Computed values

crystal; symmetry; functional; computed band gap [eV]; measured
lithium platinate; C2/m; r2SCANh; 3.40; band gap = 2.3 eV (UV-visible reflectance)
C2N4S2; C2/m; r2SCAN+D3; 2.64; -
Cs4KF5; I4/m; HSE06 hybrid DFT; 7.32; -
CaHg6F8; R-3m; HSE06 hybrid DFT; 2.28; -
Rb4Pb2Hf3O7; P-1; r2SCAN+rVV10; 0.58; -
scheelite-type strontium tungsten oxide; -; HSE06 hybrid DFT; 6.06; -
K2LaBiTe4; P2/m; HSE06 hybrid DFT; 2.09; -
CsPb2ScO6; C2/m; r2SCAN+rVV10; 2.08; -
CsKCoO3; Ama2; r2SCAN+U; 1.85; -
rocksalt thallium monochloride; -; an optimally tuned hybrid with spin-orbit coupling; 3.59; TlCl (cubic, Pm-3m): band gap = 3.2 eV
dilithium tetrafluoroberyllate; P63; DD-r2SCANH; 14.09; -
CsRbCuP; Ama2; HSE06 hybrid DFT; 1.85; -